formula & space group & case & functional & remark & result & observed \\
\hline
Mg-Cd-Zn compound MgCdZn2 & I-4m2, no. 119 & - & SOGGA11 & - & N(E) within ~0.2 eV of EF 0.352 states/eV per atom; average Fermi velocity 11.50 10⁵ m/s & - \\
CuCNS & P6_3mc, no. 186 & - & GGA-PBEsol & - & volume per atom 17 Å³ per atom & CuCNS (Pbca): volume 16.53 Å³/atom (diffraction) \\
rhodium boride Rh2B3 & P6_3/mmc, no. 194 & - & GGA-PBEsol & - & bulk modulus 276 GPa & - \\
CuAl2 (copper dialuminide) & P2_1/m, no. 11 & - & HISS & - & calculated band gap 0.0 eV & CuAl2 (CuAl2 type, I4/mcm): band gap 0 eV (a metal, no gap) \\
Ta-Ru-In compound TaRu2In & Fm-3m, no. 225 & - & MACE-MPA-0 (machine-learned potential) & - & E_f -0.3 eV atom⁻¹ & - \\
EuIrCuZn & R3m & - & HSE & without LO-TO splitting & maximum zone-center phonon frequency (no LO-TO splitting) 230 cm-1 & - \\
Ba-Sr-Cu compound BaSrCu4 & P6/mmm, no. 191 & - & PET-OMat-S (machine-learned potential) & - & polycrystalline shear modulus in the Voigt-Reuss-Hill approximation 19.81 GPa; Young's modulus (Voigt–Reuss–Hill average) 51.03 GPa; elastic stiffness coefficient c11 71.14 GPa; elastic stiffness coefficient c12 35.28 GPa; elastic stiffness coefficient c13 24.38 GPa; elastic stiffness coefficient c33 55.88 GPa & - \\
Cu5Ag & F-43m & - & GGA-PBEsol & without LO-TO splitting & maximum zone-center phonon frequency (no LO-TO splitting) 376 cm-1 & - \\
La2SeO5 & Aem2 & at 2 GPa & GGA-PBEsol & - & lowest zone-center optical phonon frequency (negative if imaginary) -41.50 cm-1; mean electronic dielectric constant ε∞ 4.176; orientationally averaged refractive index in the long-wavelength limit 2.044 & - \\
La-Lu-Ga compound LaLu2Ga2 & I4/mmm, no. 139 & - & PET-OMat-S (machine-learned potential) & - & polycrystalline shear modulus in the Voigt-Reuss-Hill approximation 27.51 GPa; Young's modulus (Voigt–Reuss–Hill average) 70.58 GPa; elastic stiffness coefficient c11 72.10 GPa; elastic stiffness coefficient c12 42.94 GPa; elastic stiffness coefficient c13 38.66 GPa; elastic stiffness coefficient c33 108.9 GPa & - \\
Zr2Pt2GeSn & R3m, no. 160 & - & PET-OMAD-S (machine-learned potential) & - & volume per atom 20 Å³ per atom & - \\
La2Co2Al & Immm & - & MACE-MPA-0 (machine-learned potential) & doubtful: it relaxed to a cell whose proportions differ from the given one's by over 8% & lowest zone-center optical phonon frequency (negative if imaginary) 57.25 cm-1 & - \\
indium gallium phosphide InGa5P6 & P3m1, no. 156 & - & GFN1-xTB (tight binding) & - & polycrystalline shear modulus in the Voigt-Reuss-Hill approximation 37.44 GPa; Young's modulus (Voigt–Reuss–Hill average) 95.51 GPa; elastic stiffness coefficient c11 123.6 GPa; elastic stiffness coefficient c12 47.78 GPa; elastic stiffness coefficient c13 36.11 GPa; elastic stiffness coefficient c33 151.9 GPa & - \\
CaSb2SnO6 & R3, no. 146 & - & GGA-PBEsol & doubtful & electron effective mass 0.88 m₀ & - \\
PbCdSe2 & Pmc21 & - & MGGAC & - & electron effective mass 0.48 m₀ & - \\
palladium boride Pd2B & Pnnm, no. 58 & biaxially strained by -3.6% in the (100) plane, cell otherwise fixed & r²SCAN & without LO-TO splitting & maximum zone-center phonon frequency (no LO-TO splitting) 643 cm-1 & - \\
C49 zirconium disilicide & - & - & r²SCAN & - & volume per atom 17 Å³ per atom & volume 16.79 Å³/atom (diffraction) \\
stibnite antimony trisulfide & - & uniaxial strain ∥ [001]: +2%, transverse dimensions constant & PBEsol+D3(BJ) & - & calculated band gap 1.3 eV & unstrained Sb2S3 (orthorhombic, Pnma): band gap 1.7 eV (300 K) \\
Cs2Mn4Se3S & Amm2, no. 38 & - & GGA-PBEsol & not the ground state & volume per atom 20 Å³ per atom & - \\
cadmium zinc telluride Cd4ZnTe5 & R3m, no. 160 & - & HSE & - & calculated minimum vertical band gap 1.522 eV & Cd0.8Zn0.2Te (alloy, F-43m): optical gap 1.57 eV (300 K, transmission cut-on energy, optical transmission) \\
lead tin mercury telluride Pb3Sn2HgTe6 & C2/m, no. 12 & - & MACE-MPA-0 (machine-learned potential) & - & bulk modulus 36 GPa & - \\
BaAl2O4 & C2 & -2.4% uniaxial strain along [001] & GGA-PBEsol & - & lattice parameter along the a axis 9.107 Å; unit-cell edge length b 5.220 Å; unit-cell parameter c 8.659 Å; volumetric mass density 4.122 g/cm3; average distance from each atom to its closest neighbor 1.882 Å; distance from Ba to its farthest first-shell neighbor 3.608 Å & unstrained BaAl2O4 (P63): density 3.99 g/cm³ \\
KZn2BO3Cl2 & R32 & -0.75% biaxial strain in the (0001) plane & r²SCAN+D4 & - & calculated minimum vertical band gap 4.713 eV & - \\
beta-HgS & F-43m & +3% biaxial strain in the (001) plane, other dimensions held & WC & - & calculated band gap 0.0 eV & HgS (F-43m): optical gap 0.54 eV (film, absorption edge from transmission and reflection) \\
Mg-La-Ag compound MgLa2Ag & Fm-3m, no. 225 & - & GGA-PBEsol & - & bulk modulus 44 GPa & - \\
Sc-Au-Pt compound Sc3Au2Pt & P4/mmm, no. 123 & - & GGA-PBEsol & - & volume per atom 18 Å³ per atom & - \\
vanadium platinum silicide VPtSi & Pnma, no. 62 & - & DFT-LDA & not the ground state & magnetic moment 0.1 μB per atom & - \\
Mg2BiN & R-3m & - & HSE12+SOC & - & N(E) within ~0.2 eV of EF 0.096 states/eV per atom & - \\
Zr-Mo-Ir compound Zr2Mo3Ir & R-3m, no. 166 & - & r²SCAN+rVV10 & - & volume per atom 18 Å³ per atom & - \\
magnesium hafnium zirconium nitride Mg2HfZrN4 & P2/m, no. 10 & - & HSE & - & calculated band gap 2.1 eV & - \\
Ta-Pt compound TaPt & P4/nmm, no. 129 & biaxial ε∥ = +3%, (100) plane & r²SCAN+D3(BJ) & - & volume per atom 17 Å³ per atom & - \\
Cs2ZrCl6 (cesium zirconium chloride) & P-3m1, no. 164 & uniaxial [1-100] strain of +1% & r²SCAN+D3(BJ)+SOC & - & strain energy 0.264 meV atom⁻¹; stress along the uniaxial loading direction (positive for tension) 0.275 GPa & - \\